Calculated properties

Task: estimate the HSE06 result for Ga2S2Te in I41md (-3% biaxial strain in the (110) plane).
Answer: calculated smallest direct gap 2.954 eV

Q: What does GFN1-xTB (tight binding) give for ordered Sn0.25Si0.75C2 in P3m1?
A: The volume is 9.4 Å³ per atom.

Task: estimate the r2SCAN+D3(BJ) result for RuO4 in I-42m.
Answer: calculated band gap 2.46 eV

Task: estimate the r2SCAN+D3(BJ) result for C14H10N2 in P21/c.
Answer: lowest optical phonon at the zone centre (negative if imaginary) 53.41 cm⁻¹

Task: estimate the r2SCAN result for HfRh4In2Si in P4/mmm (biaxial ε_∥ = -1%, (001) plane).
Answer: strain normal to the (001) plane 1.293 %

Task: estimate the HSE06 result for Pb2LaBiO6 in C2/m (at the lattice parameters of Ba2LaBiO6).
Answer: calculated smallest direct gap 2.597 eV

Q: What does r2SCAN give for Ca3Ta2O3Se4 in P63 (at the lattice parameters of Ca3Ta2O3S4) (remark: doubtful: the average over energy may be far from the value at the Fermi level itself, and can even change the other way)?
A: The density of states within about 0.4 eV of the Fermi level is 0.244 states/eV per atom.

Task: estimate the PBEsol+D3(BJ) result for In4Ga2Sb3As3 in P-4m2 (remark: doubtful: it includes the strain energy of another functional's geometry).
Answer: formation energy -0.05 eV per atom

Q: What does PBEsol+DMFT give for FePt5 in Cmmm?
A: The largest lasting moment of a d shell in the paramagnet is 2.903 μB and the largest instantaneous moment of a d shell is 3.046 μB.

Q: What does GW (G₀W₀@HSE06) give for SrTi3O7 in P21/m (uniaxial strain ∥ [100]: -1%)?
A: The calculated smallest direct gap is 5.048 eV.

Task: estimate the PBEsol result for Sc2PtAl4Sn2 in I4/mmm.
Answer: volume 19.4 Å³ per atom

Q: What does r2SCAN give for In3Al3Sb4As2 in P3m1?
A: The formation energy is -0.29 eV per atom.

Task: estimate the HSE06+D3 result for Si2HCl5 in P21/c.
Answer: calculated band gap 6.14 eV

Task: estimate the PET-OMat-S (machine-learned potential) result for NaNbS2 in P-6m2 (biaxial ε_∥ = -3%, (0001) plane).
Answer: volume 17.5 Å³ per atom
In the lab, unstrained NaNbS2 (P63/mmc) shows a volume of 17.81 Å³/atom (diffraction).

Q: What does PBEsol give for Li2SiWO6 in R-3 (R-3 site ordering, fraction of unlike pairs = 100%)?
A: The hole mass (harmonic mean over directions) is 2.571 m_e, the highest zone-centre vibration of the computed cell is 839.2 cm⁻¹ and the energy relative to the R3 order is 3.835 meV/atom.

Task: estimate the MS0 result for V2Rh3 in I4/mmm (remark: doubtful: it includes the strain energy of another functional's geometry).
Answer: formation energy -0.39 eV per atom

Q: What does r2SCAN+rVV10 give for MnPtSe4 in C2/m?
A: The largest spin moment on one atom is 3.481 μB.

Q: What does HSE06 give for Np2Te5 in P42/nmc (+1.5% uniaxial strain along [110], other dimensions held)?
A: The density of states within about 0.4 eV of the Fermi level is 0.544 states/eV per atom, the spin polarisation near the Fermi level is 47.26 % and the largest spin moment on one atom is 3.724 μB.

Q: What does r2SCAN give for Mn3Co4Sn in P4/mmm?
A: The density of states within about 0.2 eV of the Fermi level is 0.777 states/eV per atom and the largest spin moment on one atom is 3.295 μB.

Task: estimate the MACE-MPA-0 (machine-learned potential) result for HfZrCoSi2 in I-4m2.
Answer: shear modulus (Hill average) 64.49 GPa, Young's modulus (Hill average) 170.5 GPa, elastic constant C11 209.5 GPa, elastic constant C12 137.4 GPa, elastic constant C13 115.6 GPa and elastic constant C33 286.4 GPa

Q: What does r2SCAN give for Ag3AsO4 in R3c (uniaxially strained by +1% along [11-20], zero transverse strain)?
A: The mean distance to the nearest neighbour is 1.920 Å, the shortest distance from As to its first shell of neighbours is 1.697 Å and the longest distance from As to its first shell of neighbours is 1.718 Å.

Task: estimate the r2SCAN result for ScLuO3 in R-3c (on the lattice of YLuO3).
Answer: calculated smallest direct gap 3.247 eV

Q: What does r2SCAN+SOC give for PoSe3 in Im-3m?
A: The density of states within about 0.2 eV of the Fermi level is 0.516 states/eV per atom and the mean Fermi velocity is 11.48 10⁵ m/s.

Q: What does PBEsol+SOC give for MgTaRu2 in P4/mmm?
A: The lowest optical phonon at the zone centre (negative if imaginary) is 108.5 cm⁻¹.